In the lab, LaCuO2 (R-3m) shows a volume of 18.10 Å³/atom (diffraction). WC predicts that delafossite LaCuO₂ has a mean atomic volume of 17.8 Å³/atom.
r2SCAN+D3(BJ) gives Mo2W3C5 in Amm2 an enthalpy of formation of -0.23 eV/atom.
r²SCAN predicts that Ba3CaSe4 in P4/mmm has an electron band mass of 0.44 m_e.
DD-r2SCANH predicts that Mg₇S₂Se₃Te₂ in R3m (+2% biaxial strain parallel to (0001), zero out-of-plane strain) has a theoretical smallest direct gap of 2.999 eV.
r²SCAN predicts that AuZn in I4₁/amd has a DOS near E_F (about ±0.2 eV) of 0.167 states/eV per atom and an average Fermi velocity of 13.06 10⁵ m/s.
LDA (VWN) gives Ti2WB6 in R-3m a DOS near E_F (about ±0.2 eV) of 0.268 states/eV per atom.
HSE06+BSE predicts that Hf₃SnO₈ in Immm has a refractive index at λ = 589 nm from the Bethe–Salpeter equation of 2.078.
HSE06+D3 gives copper cyanide in P6mm a mean atomic volume of 18.0 Å³/atom.
DFT-LDA gives NbMoGe₂ in P3m1 a DOS near E_F (about ±0.2 eV) of 0.539 states/eV per atom.
PET-OMAD-S (machine-learned potential) gives YLuOs4Si4 in Cmmm a mean atomic volume of 16.2 Å³/atom.
GGA-PBEsol predicts that Ta₂PtAl₃ in P6₃/mmc has a DOS near E_F (about ±0.4 eV) of 0.380 states/eV per atom, a Voigt–Reuss–Hill shear modulus of 114.8 GPa, a VRH-averaged elastic modulus E of 286.7 GPa, a c11 of 333.2 GPa, a c12 of 96.48 GPa and a c13 of 121.6 GPa.
r²SCAN predicts that ordered ZnS₀.₅Te₀.₅ in P3m1 has a mean atomic volume of 23.9 Å³/atom.